* mullite-type Al5O6(BO3): B3LYP calculated least direct gap 7.05 eV, density 2.90 g/cm³, energy above competing phases -36 meV/atom [measured: density 2.92 g/cm³ (ceramic, 99% dense)]
* La4Ti3O12 in R-3, no. 148: r2SCAN calculated least direct gap 3.45 eV [measured: band gap 3.95 eV (powder, diffuse reflectance onset)]
* InSbSe in Pnma, no. 62: HSE06 calculated least direct gap 1.60 eV
* KYO2 in R-3m, no. 166: HSE06 calculated least direct gap 5.82 eV, calculated band gap with spin-orbit coupling 5.59 eV
* chalcopyrite LiGaTe2 in I-42d: HSE06 calculated least direct gap 2.56 eV, calculated band gap with spin-orbit coupling 2.21 eV [measured: band gap 2.41 eV (chalcopyrite, single crystal, 298 K)]
* Ag2CdGeSe4 in Pc, no. 7: HSE06 calculated least direct gap 1.27 eV, calculated band gap with spin-orbit coupling 1.17 eV
* ordered Mg0.5Cd0.5GeP2 in I-4, no. 82: HSE06 calculated least direct gap 2.15 eV
* K2Bi8Se13 in C2/m, no. 12: HSE06 calculated least direct gap 1.47 eV [measured: K2Bi8Se13 (β, P21/m): optical gap 0.54 eV (approximate value, optical)]
* K3GaS3 in P2_1/c, no. 14: HSE06 calculated least direct gap 4.01 eV, calculated band gap with spin-orbit coupling 3.89 eV
* KHg2Cl5 in P2_1/m, no. 11: r2SCAN+rVV10 calculated least direct gap 3.04 eV
* PbGa2O4 in Ama2, no. 40: HSE06 calculated least direct gap 4.75 eV
* IrSbSe4 in P21/c: HSE06 calculated least direct gap 1.29 eV
* wakefieldite (YVO4): HSE06 calculated least direct gap 4.49 eV, calculated band gap with spin-orbit coupling 4.49 eV [measured: optical gap 3.78 eV (at an unstated temperature, by optical absorption, on a single crystal), band gap 3.8 eV (zircon, single crystal, optical absorption and reflectance)]
* Ba2SrWO6 in C2/m: HSE06 calculated least direct gap 4.45 eV, calculated band gap with spin-orbit coupling 4.30 eV
* Cu2CdSiSe2S2 in Pmn2_1, no. 31: HSE06 calculated least direct gap 1.84 eV, density 4.82 g/cm³, energy above competing phases 11 meV/atom
* Nb2Te4O13 in Pc, no. 7: r2SCAN calculated least direct gap 2.98 eV
* InGe3C3N in Pm: HSE06 calculated least direct gap 3.16 eV, calculated band gap with spin-orbit coupling 2.69 eV
* Cu2NiO2 in C2/c, no. 15: r2SCAN+U calculated least direct gap 0.97 eV
* CaGd2Te4 in C2/m, no. 12: HSE06 calculated least direct gap 1.85 eV, calculated band gap with spin-orbit coupling 1.27 eV
* Sr4Ta2O9 in P-3c1, no. 165: r2SCANh calculated least direct gap 5.57 eV, calculated band gap with spin-orbit coupling 5.56 eV, density 6.24 g/cm³, energy above competing phases 42 meV/atom [measured: Sr4Ta2O9 (cubic): band gap 4.81 eV (powder)]
* Ca2P2Se6 in P2_1/c, no. 14: HSE06 calculated least direct gap 3.21 eV
* CuTaO3 in C2/m, no. 12: HSE06 calculated least direct gap 2.92 eV [measured: CuTaO3 (R-3c): band gap 2.23 eV (powder, diffuse reflectance)]
* Ba3CoO5 in I4/mcm, no. 140: HSE06 calculated least direct gap 1.91 eV, calculated band gap with spin-orbit coupling 1.88 eV
* PbS3 in P2_1/m, no. 11: HSE06 calculated least direct gap 1.37 eV